DFT results

Within DFT-PBEsol, O3-NaO2Rh (R-3m) (biaxial ε∥ = -3%, (0001) plane) is found to have an a-axis lattice constant of 3.028 Å, a lattice parameter c of 15.68 Å, a density ρ of 6.316 g/cm³, a mean nearest-neighbour (NN) spacing of 2.117 Å, a shortest bond length from O to its first coordination sphere of 2.043 Å and a longest O bond length in the first coordination shell of 2.043 Å. Measurements on unstrained NaO2Rh (R-3m) find a = 3.097, c = 15.527 Å (diffraction).
Within DFT-PBEsol, ferroelectric LiNbO3 (under an applied pressure of 16 GPa) is found to have an a-axis lattice constant of 4.938 Å, a lattice parameter c of 13.39 Å, a density ρ of 5.208 g/cm³, a mean nearest-neighbour (NN) spacing of 1.877 Å, a shortest bond length from Li to its first coordination sphere of 1.913 Å and a longest Li bond length in the first coordination shell of 2.121 Å. Measurements on LiNbO3 (R3c) at ambient pressure find a = 5.147, c = 13.856 Å (stoichiometric, hexagonal axes). Measurements on LiNbO3 (trigonal 3m, R3c) at ambient pressure find a density of 4.64 g/cm³ (single crystal).
Within DFT-PBEsol, AlBaHSi (Cm) (remark: doubtful) is found to have an a-axis lattice constant of 7.446 Å, a lattice parameter b of 4.301 Å and a mean nearest-neighbour (NN) spacing of 2.140 Å.
Within DFT-PBEsol, wurtzite OZn is found to have an a-axis lattice constant of 3.238 Å, a lattice parameter c of 5.225 Å, a density ρ of 5.698 g/cm³, a mean nearest-neighbour (NN) spacing of 1.973 Å and a shortest distance between zinc and a neighbouring atom of 1.973 Å. As measured, it has a = 3.25, c = 5.21 Å (wurtzite, 300 K) and a density of 5.675 g/cm³ (zincite, 298 K, theoretical, from X-ray diffraction).